Computed values

Task: estimate the PBE+D3 result for Na2Ti2Sb2O in I4/mmm (remark: in its own antiferromagnetic order).
Answer: magnetic moment per atom 0.00 μ_B/atom

Task: estimate the r2SCAN+D3 result for monazite EuPO4.
Answer: compression modulus 122 GPa
When it is measured, the bulk modulus is 127 GPa (polycrystal).

Q: What does B3LYP give for CdCl2-type NiCl2 (remark: it relaxed far from the starting structure)?
A: The formation enthalpy is -1.19 eV atom⁻¹.
When it is measured, the formation enthalpy is -305.33 kJ/mol (298.15 K).

Task: estimate the revPBE result for MnBaO3 in No. 186 (remark: without LO-TO splitting).
Answer: highest phonon wavenumber at q = 0 (without LO–TO splitting) 634 1/cm
Experiment gives MnBaO3 (P63mc) a highest zone-centre phonon of 660 cm⁻¹ (single crystal, 295 K, Raman).

Task: estimate the revPBE result for C15b Ni5Zr.
Answer: magnetic moment per atom 0.12 μ_B/atom

Task: estimate the revTPSS result for TaCl3 in No. 12.
Answer: cell parameter a 6.196 Å, lattice constant b 9.831 Å, lattice constant c 7.892 Å and interaxial angle β 103.13 °

Task: estimate the DFT (PBE) result for pyrochlore Ta2Sn2O7.
Answer: volume per atom 14.0 Å³ per atom
Experiment gives it a volume of 13.08 Å³/atom (diffraction).

Task: estimate the r2SCAN0 result for Bi4O9B2 in No. 14.
Answer: optical dielectric constant 4.48

Q: What does DFT (PBEsol) give for rock-salt LaS in Fm-3m (remark: the same as without the splitting, since it is a metal in PBEsol)?
A: The highest Γ-point phonon frequency including LO-TO splitting is 268 1/cm.

Task: estimate the r2SCAN+rVV10 result for beta-Nb3Br8 (remark: in its own antiferromagnetic order).
Answer: magnetic moment per atom 0.00 μ_B/atom

Task: estimate the B3LYP result for CaTi2O4-type Cr2MgO4.
Answer: volume per atom 9.5 Å³ per atom
In the lab, Cr2MgO4 (Fd-3m) shows a volume of 10.32 Å³/atom (293 K, diffraction).

Task: estimate the hybrid DFT (HSE06) result for A15 PbNb3.
Answer: magnetic moment per atom 0.18 μ_B/atom

Task: estimate the PBE+U result for β-Mo2Bi2O9.
Answer: volume per atom 15.5 Å³ per atom
In the lab, Mo2Bi2O9 (P21/c) shows a volume of 14.81 Å³/atom (diffraction).

Task: estimate the r2SCAN+rVV10, corrected for spin-orbit coupling result for half-Heusler SnNiZr.
Answer: formation enthalpy -0.77 eV atom⁻¹

Task: estimate the r2SCANh result for fcc Sr.
Answer: magnetic moment per atom 0.16 μ_B/atom

Task: estimate the HSE06+D3 result for EuBa2SbO6 in No. 225.
Answer: spin moment per Eu atom 5.85 Bohr magnetons

Q: What does revPBE+D3 give for β-GaS in No. 194?
A: The formation enthalpy is -0.68 eV atom⁻¹.
In experiments on it, the formation enthalpy is -46.4 kcal/mol (298 K, combustion calorimetry).

Q: What does hybrid DFT (HSE06) give for FeLa4Sb2Se10 in No. 57?
A: The volume per atom is 25.5 Å³ per atom.
Experiment gives it a volume of 25.19 Å³/atom (293 K, diffraction).

Task: estimate the PET-OMat (a learned potential that was trained on PBE), at its own relaxed structure and not DFT's result for orthorhombic Ag2SO4 in No. 70.
Answer: formation enthalpy -0.86 eV atom⁻¹
In the lab, it shows a formation enthalpy of -715 kJ/mol (orthorhombic, 298 K).

Q: What does B3LYP give for PdSe in P42/mbc?
A: The volume per atom is 21.1 Å³ per atom.
Experimentally, it has a volume of 19.50 Å³/atom (153 K, diffraction).

Q: What does BEEF-vdW give for rock-salt NaF in Fm-3m?
A: The zone-center TO phonon frequency is 224 1/cm.
In the lab, it shows a zone-centre TO phonon of 246 cm⁻¹ (far-infrared spectroscopy).

Q: What does DFT (PBEsol) give for pyrite-type RhSe2 in Pa-3?
A: The volume per atom is 17.9 Å³ per atom.
Experiment gives RhSe2 (Pa-3) a volume of 17.84 Å³/atom (diffraction).

Task: estimate the HSE06+D3 result for hexagonal AlCe3.
Answer: spin moment per Ce atom 1.18 Bohr magnetons

Q: What does hybrid DFT (HSE06) give for perovskite MgNaF3 in No. 62?
A: The elastic stiffness coefficient c33 is 126 GPa, the elastic stiffness coefficient c44 is 41.4 GPa and the elastic stiffness coefficient c66 is 45.8 GPa.